Calculated properties

Calculations on a neutral In vacancy (5-fold site) in BaMgIn3 [I4mm] (25-atom cell) with r2SCAN yield an average displacement of first-nearest-neighbor atoms away from the defect site of -0.213 angstrom and a maximum atomic displacement in the host lattice of 0.278 angstrom.

Calculations on a neutral Sr vacancy in SrAgCuGe2 [I-4m2] (25-atom simulation cell) with PBEsol yield a DOS near EF (about ±0.4 eV) of 0.398 states/eV per atom.

With PBEsol, we obtain for substitutional As on the In site in 3R-silver indium oxide (1/7 substitution) an energy of substitution of 1.74 eV.

With vdW-DF-C09, we obtain for a neutral Zn vacancy in TaCu3Zn2 [P4/mmm] (24-atom simulation cell) a DOS near EF (about ±0.4 eV) of 0.474 states/eV per atom.

Calculations on PtPdTeSe3(010) [Pc] (film thickness 18.0 Å) with rev-vdW-DF2 (remark: doubtful: it includes the strain energy of another functional's geometry) yield a surface energy γ of 0.76 J m⁻².

Calculations on substitutional Na on the Fe site in FePt3 [P4/mmm] (1/8 substitution) with r2SCAN+rVV10 yield an energy of substitution of 0.63 eV.

Calculations on Co substituting for Cu in YCu4Ga8 [C2/m] (1 in 8) with PBEsol yield a DOS near EF (about ±0.4 eV) of 0.304 states/eV per atom.

With r2SCAN-L, we obtain for substitutional Cr on the vanadium site in BaV2P2 [I4/mmm] (1/10 substitution) (remark: doubtful: it includes the strain energy of another functional's geometry) an energy of substitution of 0.63 eV.

With PBEsol, we obtain for Ag3Al(100) [C2/m] (film thickness 6.0 Å) a DOS near EF (about ±0.2 eV) of 0.341 states/eV per atom.

Calculations on a neutral Si-on-Sn antisite in SnSi10C [Pm] (72-atom cell) with r2SCAN yield an average displacement of first-nearest-neighbor atoms away from the defect site of -0.203 angstrom and a maximum atomic displacement in the host lattice of 0.213 angstrom.

With mBEEF, we obtain for a (010) slab of TiAl (titanium monoaluminide) [Pmma] (film thickness 17.4 Å) a theoretical energy band gap of 0.00 eV. Experimentally, bulk TiAl (P4/mmm) has a band gap of 0 eV (metallic, no gap).

Calculations on ordered Ta0.75Nb0.25W [Pmmm] with WC yield a DOS near EF (about ±0.4 eV) of 0.756 states/eV per atom.